First-principles data

PdNF (P-1, triclinic), sulfur-for-fluorine substitution, site fraction 1/12
functional: PBEsol
lattice constant a: 3.018 angstrom
b-axis length: 5.079 angstrom
cell length c: 5.658 angstrom
mean distance between the dopant and the closest atom: 2.242 angstrom
volumetric strain based on volume per atom: 1.171 %

nickel tungstate (C2/m, monoclinic)
functional: CAM-B3LYP
theoretical widest gap in the density of states around EF: 7.715 eV
theoretical energy gap between occupied and unoccupied states: 7.715 eV
maximum local spin moment: 1.732 μ_B
experiment: NiWO4 (P2/c): ordered moment 2.25 μB (single crystal, for Ni, single-crystal neutron diffraction); NiWO4 (monoclinic wolframite, P2/c): band gap 3.0 eV (powder, 300 K, optical absorption)

Sc10Ge4N3 (I4/mmm, tetragonal), sulfur-for-nitrogen substitution (site 1 of 2), site fraction 1/6
functional: optB88-vdW
DOS within ~0.4 eV of EF: 0.698 states/eV per atom

Ge3Sb2SeTe5 (Cm, monoclinic), neutral missing germanium atom (site 1 of 3), 33-atom simulation cell
functional: rVV10
DOS within ~0.4 eV of EF: 0.311 states/eV per atom

Ti2SiMoC4 (P3m1, trigonal), boron-for-carbon substitution (next to 1 Si and 3 Ti), site fraction 1/16
functional: LAK
remark: doubtful: it includes the strain energy of another functional's geometry
substitutional energy: 2.11 eV

Li2CaHfF8 (I-4), Zn substituting for Li (site 2 of 2), 1 in 4
functional: r2SCAN+rVV10
substitutional energy: 5.16 eV

InSnBr3 (R3c, rhombohedral), manganese-for-indium substitution, site fraction 1/6
functional: MACE-MPA-0 (machine-learned potential)
substitutional energy: 0.70 eV

V3B2 (P4/mbm), Ge substituting for V (12-fold site), 1 in 18
functional: r²SCAN
lattice constant a: 5.699 angstrom
cell length c: 3.013 angstrom
average distance from the dopant site to its 12 nearest neighbors: 2.528 angstrom
volumetric strain based on volume per atom: 0.173 %

Ag2SbS3 (Imm2, orthorhombic)
functional: PBEsol
min. optical phonon freq. at Γ (imag. as negative): 34.16 cm^-1

Mg3La3PdAu2 (P-62m), (10-10) surface, 20.1 Å film
functional: r²SCAN
mean NN distance: 2.938 angstrom
film thickness (nucleus to nucleus): 18.83 angstrom
smallest interatomic separation: 2.725 angstrom

K5H3F2 (C2/m, monoclinic), (110) surface, 14.6 Å thin film
functional: HSE06
theoretical Eg^dir: 3.390 eV

MgNi4Zn (F-43m, cubic), neutral interstitial boron atom, 24-atom simulation cell
functional: r2SCAN+rVV10
DOS within ~0.4 eV of EF: 0.838 states/eV per atom

InGa2AlN2P2 (P1, triclinic)
functional: r²SCAN
mass per unit volume: 4.716 g/cm³
mean NN distance: 2.100 angstrom
lattice constant a: 6.894 angstrom
b-axis length: 6.928 angstrom
cell length c: 7.115 angstrom
average distance between each In atom and its closest neighbour: 2.203 angstrom

GaAl2N3 (Cc), (010) surface, 4.7 Å film
functional: PBEsol
E_vac − E_CBM: 3.84 eV

KAl2NbO6 (C2/c, monoclinic), (001) surface, 11.3 Å thin film
functional: r²SCAN
E_vac − E_CBM: 3.21 eV

Li2RhGa (F-43m), neutral Li vacancy (next to 4 Ga and 4 Li), 32-atom cell, from the pure elements
functional: LDA
energy of formation: 1.24 eV